{"compound": "ε-NbN", "space_group": "P63/mmc", "experimental value": "NbN (phase not stated): formation enthalpy -236.4 kJ/mol (298.15 K)", "method": "DFT-r2SCAN", "formation enthalpy [eV atom⁻¹]": -1.09}
{"compound": "K2S3O6", "space_group": "Pnma", "experimental value": "formation enthalpy -1678.2 kJ/mol (K5_1 type, 298 K)", "method": "DFT-r2SCAN", "formation enthalpy [eV atom⁻¹]": -1.60}
{"compound": "willemite-II Si3N4", "experimental value": "Si3N4 (β, P63): formation enthalpy -827.8 kJ/mol", "method": "DFT-r2SCAN", "formation enthalpy [eV atom⁻¹]": -1.18}
{"compound": "BaLaBeO3F", "space_group": "P-6m2", "method": "r²SCAN+rVV10", "formation enthalpy [eV atom⁻¹]": -3.25}
{"compound": "Cs3InO3", "space_group": "C2/m", "method": "DFT-r2SCAN", "formation enthalpy [eV atom⁻¹]": -1.52}
{"compound": "norsethite BaMg(CO3)2", "space_group": "R-3m", "experimental value": "formation enthalpy -2351 kJ/mol (powder, 298.15 K, temperature dependence of the solubility product)", "method": "DFT-r2SCAN", "formation enthalpy [eV atom⁻¹]": -2.33}
{"compound": "LiCuZnSiS4", "space_group": "Pc", "method": "DFT-r2SCAN", "formation enthalpy [eV atom⁻¹]": -0.92}
{"compound": "Ni7CuSi4", "space_group": "Pm", "method": "DFT-r2SCAN", "formation enthalpy [eV atom⁻¹]": -0.47}
{"compound": "CsKSr2Mg8Al6Si2N16", "space_group": "P2/m", "method": "DFT-r2SCAN", "formation enthalpy [eV atom⁻¹]": -1.18}
{"compound": "Sr3YbCl8", "space_group": "Pm-3m", "system": "spin polarisation off", "method": "HSE06+D3", "formation enthalpy [eV atom⁻¹]": -2.79}
{"compound": "Lu5Y6CuO18", "space_group": "Cm", "method": "DFT-r2SCAN", "formation enthalpy [eV atom⁻¹]": -3.53}
{"compound": "HfSnCl2F4", "space_group": "Cm", "method": "optB86b-vdW", "formation enthalpy [eV atom⁻¹]": -2.77}